DFT results

Formula	Space group	Case	Method	Remark	Result	experimental value
tetragonal barium metatitanate	P4mm	7.5 GPa	DFT (PBEsol)	-	volume 12.1 Å³ per atom	BaTiO3 (P4mm) at ambient pressure: volume = 12.86 Å³/atom (diffraction)
magnesium metagermanate	C2/m	+3% equibiaxial strain in (001)	DFT (PBEsol)	-	volume 10.5 Å³ per atom	unstrained MgGeO3 (C2/c): volume = 10.88 Å³/atom (293 K, diffraction)
Hf3S5Se	-	nanosheet, +1.5% in-plane biaxial strain	DFT (PBEsol)	-	electron affinity 5.09 eV	-
Sc3GaN4	C2/m	-	r2SCAN meta-GGA	-	density 4.914 g/cm³; mean distance to the nearest neighbour 2.198 Å; lattice constant a 10.38 Å; lattice constant b 3.143 Å; lattice constant c 5.470 Å; β of the conventional cell 99.11 °	-
Rb4GaVF12	P-3m1	-	DFT (PBEsol)	-	lowest optical phonon at the zone centre (negative if imaginary) 35.56 cm⁻¹	-
IrNiGeSi	Pmc21	[001] axis strained uniaxially by +3.6%	r2SCAN meta-GGA	-	volume 13.9 Å³ per atom	-
HfZrS3Se	P3m1	+1.2% equibiaxial strain in (0001)	GW (G0W0 from PBE)	-	computed band gap 1.22 eV	-
GaSc3O6	R3	-0.5% equibiaxial strain in (0001)	GW (G0W0 from PBE)	-	computed smallest direct gap 6.630 eV	-
BaCaFeH6	F-43m	-	DFT-LDA	-	formation energy -0.64 eV per atom	-
Sr4As2O	I4/mmm	-	SevenNet-0 (machine-learned potential)	-	elastic constant C44 14.11 GPa; Poisson's ratio (Hill average) 0.302; longitudinal speed of sound in a polycrystal 3.908 km/s; transverse speed of sound in a polycrystal 2.081 km/s; elastic Debye temperature 227.9 K	-
Sr2InMnO5	Ima2	-	PBE+U	-	formation energy -2.54 eV per atom	-
NaLiTa2Se6	R3	-	DFT (PBEsol)	-	computed smallest direct gap 0.397 eV	-
Y2Sc3N5	R-3m	-	DFT (PBEsol)	-	lattice constant a 3.275 Å; lattice constant c 40.09 Å; density 5.120 g/cm³; mean distance to the nearest neighbour 2.306 Å	-
NaMnH3	Pm-3m	-	DFT (PBEsol)	not the ground state	bulk modulus 51 GPa	-
4H-carborundum	P63mc	-	GFN1-xTB (tight binding)	-	computed smallest direct gap 3.118 eV	SiC (3C, F-43m): smallest direct gap = 6.0 eV (298 K)
dilithium peroxide	P42/mmc	-	DFT (PBE)	-	density of states within about 0.2 eV of the Fermi level 0.442 states/eV per atom	-